RbHS in P2_1/m | WC | average volume per atom 25.4 A^3/atom
ZnGeO3 in Amm2, [010] axis strained by +3%, remaining dimensions unchanged | DFT (r2SCAN) | theoretical minimum direct band gap 1.902 eV
HgCd3S2Se2 in R3m | DFT (PBEsol) | C44 13.74 GPa | Poisson's ratio (Hill) 0.370 | longitudinal sound velocity vl (polycrystalline) 3.602 km s⁻¹ | polycrystalline shear wave velocity 1.635 km s⁻¹ | elastic Debye temperature θD 183.9 K
ScAl2N3 in I-4m2, [001] axis strained by +2%, remaining dimensions unchanged | DFT (r2SCAN) | energy difference ΔE with respect to the unstrained lattice 3.565 meV per atom | tension-positive uniaxial stress 5.165 GPa
LaNiO2 in P4/mmm | optB88-vdW | average DOS within approximately ±0.4 eV of the Fermi level 0.326 states/eV per atom | maximum atom-resolved spin moment 0.000 μB
Al6As5Sb in P3m1 | DFT (r2SCAN) (remark: doubtful: two programs disagree under PBEsol) | average volume per atom 23.9 A^3/atom
V2Ru3Zn in P4/mmm | HSE12 (remark: without LO-TO splitting) | highest Γ-point phonon frequency 390 cm⁻¹
MnCr2Se4 in P-1 | PBEsol+DMFT | maximum PM-phase persistent d-shell moment 4.547 μB | instantaneous d-shell moment (maximum over sites) 4.601 μB
MgCN2 in P63/mmc, +4.5% shear strain between [1-100] and [0001] | QSGW | theoretical minimum direct band gap 7.103 eV
Bi6WO12 in R-3, applied [1-100]–[11-20] shear of +3% | DFT (r2SCAN) | mean nearest-neighbour distance 2.071 Å | smallest first-neighbour distance of bismuth 2.149 Å | longest Bi bond length in the first coordination shell 2.995 Å
CaGa2Al2 in P4/nmm | DFT (r2SCAN) | heat of formation -0.37 eV atom⁻¹
rutile WO2 in P42/mnm, +1% biaxial strain in the (100) plane | hybrid DFT (HSE06) | theoretical E_gap 0.00 eV
VWSe2Te2 in P3m1 | rVV10 (remark: without LO-TO splitting) | highest Γ-point phonon frequency 301 cm⁻¹
Sr3CaSiGeO8 in C2 | MACE-MPA-0 (machine-learned potential) | polycrystalline shear wave velocity 2.873 km s⁻¹ | elastic Debye temperature θD 382.7 K
CsLiO in P4/nmm | PET-OMat-S (machine-learned potential) | average volume per atom 19.4 A^3/atom
TiNbSe4 in P2/m, biaxial ε∥ = +1%, (001) plane | vdW-DF3-opt2 | average volume per atom 21.8 A^3/atom
Ba2CuAgGe6 in Amm2 | DFT (r2SCAN) | average volume per atom 22.1 A^3/atom
Cs2K2ZnP2 in R-3m, biaxial ε∥ = +1.5%, (11-20) plane | WC | average volume per atom 38.0 A^3/atom
PtSnTe3S in P3m1, uniaxial strain ∥ [11-20]: +1% | HSE06+D3(BJ) (remark: without LO-TO splitting) | highest Γ-point phonon frequency 250 cm⁻¹
AlGaSe5 in I-4 | LDA+SOC (remark: doubtful) | reciprocal of the direction-averaged inverse hole effective mass 0.516 m_e
YAuSi in P-6m2 | AM05 | average volume per atom 19.6 A^3/atom; vs experiment: YAuSi (P63mc): volume 20.03 Å³/atom (diffraction)
Sc2SiO5 in Cmc21 | DFT (r2SCAN) | lowest zone-centre optic mode frequency (negative when imaginary) 134.1 cm⁻¹
CaLaPdAg in F-43m | DFT (r2SCAN) | λe-ph 0.489 | electronic mean free path ℓ at 300 K 5.321 nm
D022 VNi3, biaxial ε∥ = +0.75%, (001) plane | DFT (r2SCAN) | average DOS within approximately ±0.2 eV of the Fermi level 0.609 states/eV per atom | average Fermi velocity 2.899 10⁵ m/s | energy difference ΔE with respect to the unstrained lattice 1.213 meV per atom | mean in-plane normal stress in the tension-positive convention 2.418 GPa
YSeO3F in P21/m, +1.5% uniaxial strain along [100] | SCAN0 | theoretical minimum direct band gap 6.513 eV
Sn2SSeTe2 in P3m1 | rVV10 (remark: doubtful: it relaxed to a cell whose proportions differ from the given one's by over 8%) | C33 41.31 GPa | C44 9.00 GPa | Poisson's ratio (Hill) 0.376
LaRuGeSi2 in Fmm2 | DFT (r2SCAN) | lattice parameter along the a axis 6.066 Å | b-axis lattice constant 6.075 Å | c lattice constant 10.16 Å | D_calc 6.545 g cm⁻³ | mean nearest-neighbour distance 2.532 Å | average nearest-neighbor distance around La (CN = 17) 3.317 Å
CaMgLi in I4mm | DFT (PBEsol) (remark: without LO-TO splitting) | highest Γ-point phonon frequency 289 cm⁻¹
TiPt2S5Se in P3m1 | PBEsol+DMFT | maximum PM-phase persistent d-shell moment 0.000 μB | instantaneous d-shell moment (maximum over sites) 1.454 μB
TaMo3Au2 in Amm2 | rSCAN (remark: doubtful: it includes the strain energy of another functional's geometry) | heat of formation 0.09 eV atom⁻¹
CsBrF2 in R-3m | DFT (PBEsol) | C11 18.73 GPa | C12 11.31 GPa | C13 10.63 GPa | C33 14.83 GPa | C44 -0.89 GPa
Ba2MgAs2 in Cmc2_1 | MACE-MPA-0 (machine-learned potential) | G_VRH 18.29 GPa | polycrystalline Young's modulus (Hill) 46.31 GPa | Poisson's ratio (Hill) 0.266 | longitudinal sound velocity vl (polycrystalline) 3.580 km s⁻¹ | polycrystalline shear wave velocity 2.021 km s⁻¹ | elastic Debye temperature θD 208.0 K